{"compound": "C6H15N3O7", "space_group": "P21", "system": "at 3 GPa", "method": "PET-OMat-S+D3(BJ) (machine-learned potential)", "cell volume per atom [Å^3/atom]": 7.6, "lab value": "C6H15N3O7 (P21) at ambient pressure: volume = 8.63 Å³/atom (98 K, diffraction)"}
{"compound": "tetragonal BiCu3Se4", "space_group": "#121", "method": "r2SCAN", "cell volume per atom [Å^3/atom]": 23.4}
{"compound": "orthorhombic Zn2Cd3S2Te3", "space_group": "#44", "method": "PET-MAD-S 1.6 (machine-learned potential)", "cell volume per atom [Å^3/atom]": 28.2}
{"compound": "monoclinic CuZnRh2Ti2", "space_group": "#12", "method": "MACE-MPA-0 (machine-learned potential)", "cell volume per atom [Å^3/atom]": 14.8}
{"compound": "elpasolite LaLiCs2I6", "method": "HSE06", "cell volume per atom [Å^3/atom]": 46.1}
{"compound": "tetragonal AuPd2Pt", "space_group": "#123", "system": "(001) biaxial strain, ε = +3%", "method": "PBEsol", "cell volume per atom [Å^3/atom]": 15.4}
{"compound": "L12 Pd3Sn", "space_group": "Pm-3m", "method": "LAK", "cell volume per atom [Å^3/atom]": 17.2, "lab value": "volume = 15.71 Å³/atom (diffraction)"}
{"compound": "hexagonal mercury telluride", "space_group": "#194", "system": "P = 0.5 GPa", "method": "HSE06", "remark": "doubtful: it relaxed to a cell whose proportions differ from the given one's by over 8%", "cell volume per atom [Å^3/atom]": 35.5, "lab value": "HgTe (F-43m) at ambient pressure: volume = 34.01 Å³/atom (diffraction)"}
{"compound": "monoclinic Hg2Mn2MgTe5", "space_group": "#8", "system": "spin polarization neglected", "method": "r2SCAN", "cell volume per atom [Å^3/atom]": 30.0}
{"compound": "YOs2", "space_group": "Fd-3m", "method": "r2SCAN", "cell volume per atom [Å^3/atom]": 17.9}
{"compound": "orthorhombic NiFeCaSi2", "space_group": "#22", "method": "r2SCAN", "cell volume per atom [Å^3/atom]": 15.0}
{"compound": "Ta8Cr", "space_group": "I4/mmm", "method": "PBEsol", "cell volume per atom [Å^3/atom]": 17.0}
{"compound": "MgAu2SiTe4", "space_group": "I-42m", "method": "PBEsol", "cell volume per atom [Å^3/atom]": 30.2}
{"compound": "monoclinic C26H12Br4FeO2S12", "space_group": "#15", "method": "rVV10", "cell volume per atom [Å^3/atom]": 14.9, "lab value": "volume = 15.47 Å³/atom (296 K, diffraction)"}
{"compound": "2H-TaS2", "space_group": "P63/mmc", "system": "+2.4% uniaxial strain along [1-100]", "method": "rVV10", "cell volume per atom [Å^3/atom]": 20.1, "lab value": "unstrained TaS2 (P63/mmc): volume = 19.18 Å³/atom (diffraction)"}
{"compound": "orthorhombic indium(III) telluride", "space_group": "#36", "method": "rev-vdW-DF2", "cell volume per atom [Å^3/atom]": 34.2, "lab value": "In2Te3 (F-43m): volume = 35.18 Å³/atom (diffraction)"}
{"compound": "monoclinic ZrHfI4Cl2", "space_group": "#5", "system": "(001) biaxial strain, ε = -1%", "method": "LDA", "cell volume per atom [Å^3/atom]": 31.6}
{"compound": "tetragonal Zn2CdMn", "space_group": "#139", "method": "LDA", "cell volume per atom [Å^3/atom]": 14.4}
{"compound": "tetragonal SnIn3Cu12", "space_group": "#123", "method": "SevenNet-l3i5 (machine-learned potential)", "cell volume per atom [Å^3/atom]": 14.4}
{"compound": "trigonal ScSb5Te9", "space_group": "#156", "method": "r2SCAN+D3(BJ)", "cell volume per atom [Å^3/atom]": 32.3}
{"compound": "Ti4RuFe3", "space_group": "I4/mmm", "system": "at 4 GPa", "method": "r2SCAN", "cell volume per atom [Å^3/atom]": 13.0}
{"compound": "trigonal Pt2CoTi3Si3", "space_group": "#156", "method": "MACE-MPA-0 (machine-learned potential)", "cell volume per atom [Å^3/atom]": 16.5}
{"compound": "IrAuS4", "space_group": "P2/m", "method": "r2SCAN", "cell volume per atom [Å^3/atom]": 18.9}
{"compound": "monoclinic MoWP2As2", "space_group": "#8", "system": "(010) biaxial strain, ε = +1.5%", "method": "PBEsol", "cell volume per atom [Å^3/atom]": 15.8}